In3Ga3WO12 (R3, rhombohedral) (+1% biaxial strain in the (0001) plane) was studied in PBE, where its unit-cell parameter a equals 9.566 Å, its unit-cell edge length c equals 8.589 Å, its D_calc equals 6.803 g/cc, its average nearest-neighbour interatomic distance equals 1.974 Å, its minimum distance from In to its nearest neighbors equals 2.109 Å and its largest In–ligand distance in the first coordination shell equals 2.563 Å.
LuTaO4 (P-4m2, tetragonal) (at 10 GPa) was studied in PBE, where its unit-cell parameter a equals 3.530 Å, its unit-cell edge length c equals 5.255 Å, its D_calc equals 10.64 g/cc, its average nearest-neighbour interatomic distance equals 2.078 Å, its minimum distance from Lu to its nearest neighbors equals 2.141 Å and its largest Lu–ligand distance in the first coordination shell equals 2.141 Å. When LuTaO4 (phase not stated) at ambient pressure is measured, the density is 9.75 g/cm³.
LaCuOS (P4/nmm, tetragonal) was studied in PBE, where its unit-cell parameter a equals 3.996 Å, its unit-cell edge length c equals 8.556 Å, its D_calc equals 6.091 g/cc, its average nearest-neighbour interatomic distance equals 2.394 Å, its minimum distance from Cu to its nearest neighbors equals 2.422 Å and its largest Cu–ligand distance in the first coordination shell equals 2.422 Å. In experiments on LaCuOS (P4/nmm), a = 3.999, c = 8.522 Å (polycrystal, X-ray diffraction) and the density is 6.14 g/cm³ (measured density).
Within PBE, YSc2InN4 (P2/m, monoclinic) (-0.5% uniaxial strain along [001]) is found to have a unit-cell parameter a of 5.685 Å, a b of 3.314 Å, a unit-cell edge length c of 5.722 Å, a D_calc of 5.720 g/cc, an average nearest-neighbour interatomic distance of 2.294 Å and a minimum distance from In to its nearest neighbors of 2.376 Å.
monoclinic HfO2 (-1% biaxial strain in the (001) plane) was studied in PBE, where its unit-cell parameter a equals 5.089 Å, its b equals 5.138 Å, its unit-cell edge length c equals 5.369 Å, its D_calc equals 10.09 g/cc, its average nearest-neighbour interatomic distance equals 2.065 Å and its minimum distance from Hf to its nearest neighbors equals 2.029 Å. As measured, HfO2 (P21/c) has a = 5.117, b = 5.175, c = 5.291 Å (on the paper's own axes). As measured, unstrained HfO2 (monoclinic, baddeleyite type, P21/c) has a density of 10.108 g/cm³ (298 K, X-ray density).
HCrO2 (Pm, monoclinic) (+1.2% uniaxial strain along [001]) was studied in PBEsol, where its unit-cell parameter a equals 4.786 Å, its b equals 2.975 Å, its unit-cell edge length c equals 5.001 Å, its D_calc equals 4.234 g/cc, its average nearest-neighbour interatomic distance equals 1.381 Å and its minimum distance from Cr to its nearest neighbors equals 1.968 Å. Experiment gives unstrained HCrO2 (bracewellite, Pnma) a density of 4.286 g/cm³ (X-ray density).
Within PBE, YV4Si2 (P42/mnm, tetragonal) is found to have a unit-cell parameter a of 8.159 Å and a unit-cell edge length c of 3.352 Å.
Within PBE+U, Rb2CrMnF10 (Pmc21, orthorhombic) is found to have a unit-cell parameter a of 5.528 Å, a b of 7.848 Å and a unit-cell edge length c of 10.85 Å.
Al2PAs (Pmn21) (-0.8% biaxial strain in the (001) plane) was studied in PBEsol, where its unit-cell parameter a equals 3.903 Å, its b equals 6.760 Å, its unit-cell edge length c equals 6.485 Å, its D_calc equals 3.103 g/cc, its average nearest-neighbour interatomic distance equals 2.379 Å and its minimum distance from Al to its nearest neighbors equals 2.358 Å.
ordered Zr0.5Ti0.5O2 (Pmma, orthorhombic) (-1.5% uniaxial strain along [010]) was studied in PBEsol, where its unit-cell parameter a equals 3.900 Å, its b equals 3.821 Å, its unit-cell edge length c equals 10.25 Å, its D_calc equals 4.417 g/cc, its average nearest-neighbour interatomic distance equals 1.976 Å and its minimum distance from Zr to its nearest neighbors equals 2.005 Å. Experiment gives unstrained Zr0.5Ti0.5O2 (orthorhombic, Pbcn) a density of 5.15 g/cm³ (theoretical density from unit cell).
ordered Hf0.25Zr0.75N (P4/mmm, tetragonal) (-2.4% biaxial strain in the (001) plane) was studied in PBE, where its unit-cell parameter a equals 3.163 Å, its unit-cell edge length c equals 9.261 Å, its D_calc equals 9.108 g/cc, its average nearest-neighbour interatomic distance equals 2.237 Å, its minimum distance from Hf to its nearest neighbors equals 2.237 Å and its largest Hf–ligand distance in the first coordination shell equals 2.283 Å.
V2OF5 (P32, trigonal) was studied in PBE+U, where its unit-cell parameter a equals 5.321 Å and its unit-cell edge length c equals 13.49 Å.
Mg3Ni2Ga (Fd-3m, cubic) was studied in PBE, where its unit-cell parameter a equals 11.49 Å. In experiments on it, a = 11.489 Å (293 K, diffraction).
Within LDA, GaAl5P3Sb3 (Cm, monoclinic) (-1% uniaxial strain along [010]) is found to have a unit-cell parameter a of 21.25 Å, a b of 4.042 Å, a unit-cell edge length c of 7.125 Å, a D_calc of 3.816 g/cc, an average nearest-neighbour interatomic distance of 2.430 Å and a minimum distance from P to its nearest neighbors of 2.354 Å.
Within PBEsol, Li2Pt5Zn5 (Cmm2, orthorhombic) (-1% biaxial strain in the (001) plane) is found to have a unit-cell parameter a of 5.286 Å, a b of 8.413 Å, a unit-cell edge length c of 8.752 Å, a D_calc of 11.23 g/cc, an average nearest-neighbour interatomic distance of 2.540 Å and a minimum distance from Pt to its nearest neighbors of 2.489 Å.
Within PBEsol, MgCdZnO3 (P-3m1, trigonal) is found to have a unit-cell parameter a of 3.098 Å, a unit-cell edge length c of 15.40 Å, a D_calc of 6.491 g/cc, an average nearest-neighbour interatomic distance of 2.166 Å, a minimum distance from Zn to its nearest neighbors of 2.139 Å and a largest Zn–ligand distance in the first coordination shell of 2.167 Å.